DFT results

r2SCAN gives orthorhombic Cu₂GaSiPS₃ (Pmn2₁) an atomic volume of 18 A^3/atom. r2SCAN gives orthorhombic Sc₂Cr₄Ge₅ (Ibam) an atomic volume of 16 A^3/atom. PBE gives tetragonal MgFe₂Ge₂ (I4/mmm) an atomic volume of 16 A^3/atom. PBE gives Heusler Ru2TiGa (Fm-3m) an atomic volume of 14 A^3/atom. r2SCAN gives monoclinic Y₂OsIr₃B₄ (C2) an atomic volume of 15 A^3/atom. Experiment gives BaF2 (Fm-3m) a volume of 19.86 Å³/atom (diffraction). r²SCAN0 predicts that orthorhombic BaF2 (Pnma) has an atomic volume of 18 A^3/atom. PBE predicts that rhombohedral Mg₃In (R3̄m) has an atomic volume of 23 A^3/atom. r2SCAN gives monoclinic LuScCm₂O₆ (P2₁/c) an atomic volume of 13 A^3/atom. r2SCAN predicts that orthorhombic K₂HfS₃ (Cmc2₁) has an atomic volume of 29 A^3/atom. Experiment gives Cs2ZrF6 (P-3m1) a volume of 19.81 Å³/atom (diffraction). PBE predicts that cubic cesium hexafluorozirconate (Fm3̄m) has an atomic volume of 24 A^3/atom. Experiment gives NaRuO2 (R-3m) a volume of 10.84 Å³/atom (diffraction). r²SCAN+rVV10 gives triclinic NaRuO₂ (P1̄) (nonmagnetic calculation) an atomic volume of 10 A^3/atom. r²SCAN+rVV10 predicts that rhombohedral Co₃Ti₃SbTe₃ (R3m) has an atomic volume of 19 A^3/atom. PBE predicts that K2Cu2ZrS4 (P42/mcm) has an atomic volume of 24 A^3/atom. Experimentally, BaMgF4 (Cmc21) has a volume of 14.50 Å³/atom (200 K, diffraction). r²SCAN+rVV10 gives BaMgF4 (Cmc21) an atomic volume of 14 A^3/atom. r2SCAN predicts that Na3MnSe4 (I-43m) has an atomic volume of 24 A^3/atom. r2SCAN gives rhombohedral MgNi₃Co₂O₈ (R3̄m) an atomic volume of 10 A^3/atom.